- rhombohedral ZnAlAsS (No. 160), ε<sub>biax</sub> = +1% in the (10-10) plane: PBEsol (remark: doubtful) mean electronic relative permittivity 7.785, long-wavelength refractive index (mean over directions) 2.790
- cubic Hf<sub>3</sub>NbCN<sub>3</sub> (No. 221): r²SCAN energy of formation -1.62 eV per atom
- SnCoGe (F-43m): HSE06 energy of formation 0.12 eV per atom
- tetragonal HgIn<sub>2</sub>Te<sub>4</sub> (No. 111): HSE06 theoretical band gap 1.32 eV [expt.: HgIn2Te4 (defect chalcopyrite, I-4): band gap 0.86 eV (298 K, structure assignment uncertain)]
- orthorhombic MgRhCuIn (No. 47): PBEsol density of states within about 0.2 eV of the Fermi level 0.462 states/eV per atom, mean Fermi velocity 5.833 10⁵ m/s, shear modulus (Hill average) 36.16 GPa, Young's modulus (Hill average) 98.78 GPa, Drude plasma energy (mean over directions) 5.968 eV, resistivity times mean free path, ρλ (mean over directions) 10.13 10⁻¹⁶ Ω m²
- triclinic MgZnSi<sub>2</sub>Sb<sub>3</sub>P (No. 1), -0.8% strain applied along the [001] axis: PET-MAD-S 1.6+D3(BJ) (machine-learned potential) lowest optical phonon at the zone centre (negative if imaginary) 59.60 cm⁻¹
- trigonal GaAl<sub>3</sub>AsSb<sub>3</sub> (No. 156), -1.2% strain applied along the [0001] axis: optB88-vdW volume 28.9 Å³ per atom
- In2Al2SbAs3 (P-4m2), +1.5% uniaxial strain along [001], other dimensions held: LDA energy relative to the unstrained cell 1.611 meV/atom, uniaxial stress, positive in tension 1.293 GPa
- cubic Ni<sub>7</sub>Cu (No. 225), fixed Ni<sub>7</sub>Ag cell: HSE06 theoretical band gap 0.00 eV
- hexagonal BaRh<sub>3</sub>B<sub>2</sub> (No. 191), ε<sub>biax</sub> = +1% in the (0001) plane: HSE06 volume 14.1 Å³ per atom
- ScCoNi2B2 (Cccm): MACE-MPA-0 (machine-learned potential) volume 10.3 Å³ per atom
- MAX-phase Ta<sub>2</sub>GaC, ε<sub>biax</sub> = +1.2% in the (0001) plane: r²SCAN volume 14.3 Å³ per atom
- rhombohedral AlB<sub>4</sub>P<sub>5</sub> (No. 160): LDA energy of formation -0.33 eV per atom
- tetragonal potassium uranate (No. 139): HISS+SOC volume 17.5 Å³ per atom [expt.: volume 17.62 Å³/atom (diffraction)]
- orthorhombic BaYCuS<sub>3</sub> (No. 63), +3.38% shear, axes [001] and [010]: r²SCAN static permittivity 13.9
- monoclinic MgZnO<sub>2</sub> (No. 12), -3% strain applied along the [010] axis: LDA volume 9.1 Å³ per atom
- orthorhombic MgMn<sub>3</sub>STe<sub>3</sub> (No. 38): PBEsol (remark: not the ground state) net moment 1.87 μB per atom
- trigonal Cd<sub>8</sub>S<sub>3</sub>SeTe<sub>4</sub> (No. 156): Stillinger-Weber (force field) (remark: without LO-TO splitting) top optical phonon 345 cm⁻¹
- trigonal Si<sub>5</sub>Sn (No. 156): HSE06 mean electron mass 0.28 electron masses
- monoclinic K<sub>2</sub>Li<sub>2</sub>MgZnTe<sub>4</sub> (No. 8): PBEsol hole mass (harmonic mean over directions) 0.496 m_e, shear modulus (Hill average) 14.07 GPa, Young's modulus (Hill average) 35.42 GPa, highest zone-centre vibration of the computed cell 351.3 cm⁻¹, energy of mixing from KLiZnTe2 and KLiMgTe2 in the P3m1 structure 2.444 meV/atom, Poisson's ratio (Hill average) 0.258
- triclinic ScZn<sub>2</sub>SbSO<sub>5</sub> (No. 1): r²SCAN volume 12.5 Å³ per atom
- trigonal Ca<sub>2</sub>Au<sub>3</sub> (No. 164), fixed Ca<sub>2</sub>Cu<sub>3</sub> cell: PBEsol resistivity times mean free path, ρλ (along c) 24.94 10⁻¹⁶ Ω m²
- Zr4PtZn (Cmmm): PBEsol volume 19.6 Å³ per atom
- tetragonal Pt<sub>2</sub>Ge (No. 139): LDA energy of formation -0.40 eV per atom
- tetragonal Ga<sub>2</sub>SbSe<sub>4</sub> (No. 87): r²SCAN lowest optical phonon at the zone centre (negative if imaginary) -55.46 cm⁻¹
- Rh3Cu6In2Sn (C2/m): r²SCAN energy of formation -0.18 eV per atom
- orthorhombic Ag<sub>2</sub>CdSnSe<sub>2</sub>Te<sub>2</sub> (No. 42): OFR2 (remark: doubtful: it includes the strain energy of another functional's geometry) energy of formation -0.27 eV per atom
- trigonal Ca<sub>2</sub>SnS<sub>3</sub> (No. 164): PBEsol elastic constant C13 44.44 GPa, elastic constant C33 102.7 GPa, elastic constant C44 49.34 GPa, Poisson's ratio (Hill average) 0.250, longitudinal speed of sound in a polycrystal 5.585 km/s, transverse speed of sound in a polycrystal 3.224 km/s
- Ir2RhP3I5Cl (Cm): HSE06+D3(BJ) energy of formation -0.60 eV per atom
- hexagonal YCuAs (No. 194): r²SCAN resistivity from phonons at 300 K (in the basal plane) 34.15 μΩ cm, resistivity from phonons at 300 K (along c) 50.90 μΩ cm, electron-phonon coupling constant λ 0.446, electrons' mean free path at 300 K 4.633 nm
- cubic PdIn (No. 221), -1.6% strain applied along the [110] axis: PBEsol density of states within about 0.2 eV of the Fermi level 0.343 states/eV per atom, mean Fermi velocity 10.13 10⁵ m/s, energy relative to the unstrained cell 1.091 meV/atom, uniaxial stress, positive in tension -1.615 GPa
- rhombohedral NaScTiPbO<sub>6</sub> (No. 146): r²SCAN (remark: doubtful) hole mass (harmonic mean over directions) 1.768 m_e